First-principles data

MoSi2-type CuHf<sub>2</sub> (I4/mmm, No. 139); PBEsol; density of states within about 0.2 eV of the Fermi level 0.504 states/eV per atom; mean Fermi velocity 3.793 10⁵ m/s
K3ZnH5 (I4/mcm), +1.5% biaxial strain in the (001) plane, other dimensions held; PBEsol; energy relative to the unstrained cell -0.082 meV/atom; mean in-plane stress, positive in tension 0.574 GPa
Hf<sub>3</sub>SrBa<sub>2</sub>O<sub>9</sub> (P4/mmm, No. 123); r2SCAN (remark: doubtful); hole mass (harmonic mean over directions) 1.310 m_e
Ag2TaNbO6 (R3), +1.2% biaxial strain in the (0001) plane; PBEsol; volume 12.1 Å³/atom
NbTaTl<sub>2</sub>O<sub>6</sub> (P4/mmm, No. 123); LDA (remark: doubtful: the gap is so narrow that the bands may be crossed or inverted); calculated smallest direct gap 0.071 eV
Au<sub>5</sub>Ag<sub>3</sub> (I4/mmm, No. 139), (110) biaxial strain, ε = +2%; PBEsol; volume 16.9 Å³/atom
NiPtFeMn (Pmmm, No. 47), (100) biaxial strain, ε = +2%; PBEsol (remark: not the ground state); lattice constant a 3.545 Å; lattice constant b 3.701 Å; lattice constant c 3.746 Å; density 12.32 g/cm³; mean distance to the nearest neighbour 2.562 Å; shortest distance from Fe to its first shell of neighbours 2.562 Å
AgCa<sub>2</sub>Ge (P4/mmm, No. 123); PBE (remark: doubtful: the average over energy may be far from the value at the Fermi level itself, and can even change the other way); density of states within about 0.4 eV of the Fermi level 0.390 states/eV per atom
tetragonal barium titanate (P4mm, No. 99), (001) biaxial strain, ε = +1%; PBEsol; volume 12.8 Å³/atom [observed: unstrained BaTiO3 (P4mm): volume 12.86 Å³/atom (diffraction)]
AlGaPt (R-3m, No. 166); PBEsol; density of states within about 0.2 eV of the Fermi level 0.376 states/eV per atom
MnTiPb<sub>2</sub>O<sub>6</sub> (P4/mmm, No. 123); WC; density of states within about 0.2 eV of the Fermi level 0.162 states/eV per atom; spin polarisation near the Fermi level 93.46 %; largest spin moment on one atom 2.657 μB
ZrSi<sub>5</sub>C<sub>5</sub>Sn (Cm, No. 8); PBEsol; formation energy 0.12 eV/atom
chromium(III) oxychloride (CrOCl), sheet; HSE06; largest spin moment on one atom 2.460 μB
InNaS<sub>2</sub> (R-3m, No. 166); PBE; formation energy -0.92 eV/atom
Au<sub>4</sub>Co<sub>9</sub>Eu (I4/mcm, No. 140); PBE+U; largest spin moment on one atom 6.740 μB
TiHf<sub>4</sub>C<sub>2</sub>N<sub>3</sub> (R3m, No. 160), -1.5% strain applied along the [0001] axis; PET-MAD-S 1.6 (machine-learned potential); volume 11.5 Å³/atom